Calculated properties

| crystal | symmetry | case | theory | remark | volume [Å3/atom] | measured |
|---|---|---|---|---|---|---|
| ordered Zr0.75Ti0.25Se | Fdd2 | -0.8% biaxial strain parallel to (100) | DFT (PBEsol) | - | 18.5 | - |
| CdPt5 | Cmmm | - | TM | - | 15.6 | - |
| Ni3RuGe2Si2 | Amm2 | -1% [010] uniaxial strain | DFT (PBEsol) | - | 12.5 | - |
| C5H2BrI2N | P21/c | - | SevenNet-l3i5+D3(BJ) (machine-learned potential) | - | 18.5 | volume = 18.93 Å³/atom (299 K, diffraction) |
| PbRbI3 | R-3c | - | DFT (PBEsol) | - | 46.0 | - |
| Mn3N2 | I4/mmm | +2% biaxial strain parallel to (001) | DFT (PBEsol) | not the ground state | 9.5 | - |
| Al2In3N3As2 | Cm | - | PET-OMat-S (machine-learned potential) | - | 18.1 | - |
| MnZr3O | Cmcm | - | r2SCAN+rVV10 | - | 16.0 | - |